Simulation summary

ScTaGe [P4/nmm] | r2SCAN | mass density: 8.72 g/cc | E_hull (compound itself excluded from the hull): -8 meV atom⁻¹ | cohesive energy: 5.96 eV atom⁻¹ | N(E_F): 0.45 per eV per atom
PtN2 [Pa-3] | r2SCAN | splitting between the lowest and next conduction bands at the conduction band minimum: 0.53 eV | minimum energy spacing between the highest and second-highest valence bands near the band edge: 0.00 eV | effective hole mass m_h* along the direction of smallest mass: 0.31 m₀ | m_h* along the heaviest direction: 0.31 m₀ | absolute VBM offset between spin channels: 0.00 eV | VB1–VB2 splitting at the VBM: 0.01 eV
Th2NiP2 [P63/mmc, No. 194] | r2SCAN | magnetic moment per atom: 0.0 μB per atom
TiV2O7 [Pa-3, No. 205] | r2SCAN | electronic part of the relative permittivity at the r²SCAN level: 4.86
Ni4Au2Si7 [C2/m], (40-1) surface, no spin | r2SCAN | surface energy σ: 1.4 J m⁻²
zircon-type TmCrO4 | r²SCAN (on a learned potential's structures, which DFT didn't relax again where its forces were small, with any size correction from that potential's own relaxations) | lowest energy barrier for long-range migration of interstitial Cu: 0.01 eV
MnFeCo2 [P4/mmm, No. 123], single magnesium impurity atom | r2SCAN | enthalpy of dissolution per Mg atom: 0.97 eV | ΔH_sol(Mg) at saturation: 0.97 eV | change in supercell volume due to one Mg atom: 1.9 Å3
PdSi64 [P-43m], interstitial N | the study of a defect (r²SCAN, against HSE06's band edges) | mid-gap defect formation energy in the most favourable chemical-potential limit: 2.25 eV | interstitial E_f at E_F = E_g/2 (elemental chemical potential): 0.01 eV
YAgSn [P63mc, No. 186] | r2SCAN | mass density: 7.34 g/cc | E_hull (compound itself excluded from the hull): -80 meV atom⁻¹ | cohesive energy: 4.08 eV atom⁻¹ | N(E_F): 0.12 per eV per atom
Sr3Ga2P4 [C2/c, No. 15] | HSE06 | calculated direct band gap: 1.88 eV | calculated SOC-corrected band gap: 1.78 eV
ZnIn2SnSb4 [I-4] | r²SCAN+rVV10 | atomic volume: 33 Å³/atom
thallium(I) fluoride [Pm-3m, No. 221] | r²SCAN+rVV10 | rigidity modulus: 13 GPa | Young's modulus: 37 GPa
Y3GaO6 [Cmc21, No. 36] | HSE06 | calculated band gap: 5.5 eV [observed: band gap 5.49 eV (powder, UV-visible absorption)]
Y6Se5S [C2/m, No. 12], (131) surface plane | r2SCAN | non-dissociative H2 adsorption energy with the r2SCAN functional: -0.12 eV
Er4Pd3Cu [Pmm2, No. 25] | RPA on RPBE's orbitals, for r²SCAN's lowest face | surface energy γ (RPA): 1.26 J m⁻²
SrCaGe [P4/nmm, No. 129] | r2SCAN | rigidity modulus: 22 GPa | Young's modulus: 55 GPa